{"compound": "SiP", "space_group": "R-3m, No. 166", "method": "r2SCAN+rVV10", "calculated bandgap energy [eV]": 0.69, "observed": "SiP (Cmc21): band gap 1.71 eV"}
{"compound": "ilmenite-type ZnTiO3", "space_group": "R-3", "method": "r2SCAN-L", "calculated bandgap energy [eV]": 3.17, "observed": "band gap 3.1 eV"}
{"compound": "Sc2NbAlC", "space_group": "P4/mmm, No. 123", "system": "with the lattice vectors of Sc2ZrAlC", "method": "HSE06", "calculated bandgap energy [eV]": 0.00}
{"compound": "Ti4Pt4Pb3Si", "space_group": "Amm2, No. 38", "system": "with the lattice vectors of Ti4Pt4Ge3Si", "method": "DD-RSH-CAM", "calculated bandgap energy [eV]": 0.87}
{"compound": "Zr2TiSb", "space_group": "P4/mmm, No. 123", "method": "SCAN+rVV10", "calculated bandgap energy [eV]": 0.00}
{"compound": "Ag4Zn2SnGeS8", "space_group": "P1", "method": "PBEsol", "calculated bandgap energy [eV]": 0.71}
{"compound": "SnSi5C6", "space_group": "P3m1, No. 156", "system": "biaxially strained by -0.8% in the (0001) plane", "method": "HSE06", "calculated bandgap energy [eV]": 1.49}
{"compound": "ordered BaSe0.5Te0.5", "space_group": "R-3m, No. 166", "method": "r2SCAN", "calculated bandgap energy [eV]": 2.05}
{"compound": "YVO4", "space_group": "I41/amd", "system": "at 3 GPa", "method": "PBEsol", "calculated bandgap energy [eV]": 2.90, "observed": "YVO4 (I41/amd) at ambient pressure: band gap 3.8 eV"}
{"compound": "InPS2Se2", "space_group": "P1", "method": "PBEsol", "calculated bandgap energy [eV]": 1.79}
{"compound": "PbSi6C", "space_group": "P-42m", "method": "PBEsol", "calculated bandgap energy [eV]": 0.00}
{"compound": "Mg2ZnO3", "space_group": "Cc, No. 9", "system": "biaxially strained by -1.2% in the (001) plane", "method": "HSE06", "calculated bandgap energy [eV]": 4.24}
{"compound": "YS2", "space_group": "C2/m, No. 12", "method": "WC", "calculated bandgap energy [eV]": 1.78}
{"compound": "alpha-VIr", "system": "uniaxially strained by -0.5% along [100]", "method": "HSE06", "calculated bandgap energy [eV]": 0.00}
{"compound": "HfIn3N4", "space_group": "Pm-3m, No. 221", "method": "r2SCAN", "calculated bandgap energy [eV]": 0.00}
{"compound": "MgZr3N", "space_group": "Pm-3m, No. 221", "system": "with the lattice vectors of MgTi3N", "method": "HSE06", "calculated bandgap energy [eV]": 0.00}
{"compound": "CdMg3SeTe3", "space_group": "R3m, No. 160", "system": "at 2 gigapascals", "method": "revPBE0", "calculated bandgap energy [eV]": 2.96}
{"compound": "Sc3ZnN", "space_group": "P6_3/m, No. 176", "method": "r2SCAN", "calculated bandgap energy [eV]": 0.00}
{"compound": "AgCNS", "space_group": "R3m", "system": "+0.5% uniaxial strain along [1-100]", "method": "HSE06", "calculated bandgap energy [eV]": 3.39, "observed": "AgCNS (C2/c): band gap 3.4 eV (powder, nanostructure, diffuse reflectance)"}
{"compound": "ScInGaN3", "space_group": "P3m1, No. 156", "method": "GW (G₀W₀@HSE06)", "calculated bandgap energy [eV]": 2.93}
{"compound": "MgAg2SnSe4", "space_group": "I-4, No. 82", "method": "HSE06", "calculated bandgap energy [eV]": 1.32}
{"compound": "BaCu2As2", "space_group": "P4/mmm", "method": "r2SCAN", "calculated bandgap energy [eV]": 0.00}
{"compound": "InGa2P3", "space_group": "P3m1, No. 156", "method": "GLLB-SC", "calculated bandgap energy [eV]": 1.82}
{"compound": "Cu3AsTe4", "space_group": "I-42m, No. 121", "system": "uniaxially strained by +1% along [100]", "method": "HISS", "calculated bandgap energy [eV]": 0.00}
{"compound": "Al2In2PAs3", "space_group": "C2/m", "system": "+3.6% biaxial strain in the (001) plane", "method": "r2SCAN", "calculated bandgap energy [eV]": 0.00}
{"compound": "TiSi3C4", "space_group": "R3m", "method": "PBEsol+DMFT", "calculated bandgap energy [eV]": 1.14}
{"compound": "La2Ag2ZnHgGa4", "space_group": "C222, No. 21", "method": "PBEsol+D3(BJ)", "calculated bandgap energy [eV]": 0.00}
{"compound": "CuAlSe2", "space_group": "P6_3/mmc, No. 194", "method": "HSE06", "calculated bandgap energy [eV]": 1.83, "observed": "CuAlSe2 (I-42d): band gap 2.67 eV (direct)"}
{"compound": "SnPtS2Te2", "space_group": "P2/m", "method": "HSE06+D3(BJ)", "calculated bandgap energy [eV]": 0.68}
{"compound": "wurtzite CdS", "system": "uniaxially strained by +0.5% along [1-100]", "method": "HSE06", "calculated bandgap energy [eV]": 1.98, "observed": "unstrained CdS (P63mc): band gap 2.4 eV (bulk)"}
{"compound": "ScSb2Se2S2Br", "space_group": "C2/m, No. 12", "system": "uniaxially strained by +2% along [010]", "method": "optB88-vdW", "calculated bandgap energy [eV]": 1.14}
{"compound": "Ba2In3Ge", "space_group": "R-3m", "method": "HSE06", "calculated bandgap energy [eV]": 0.00}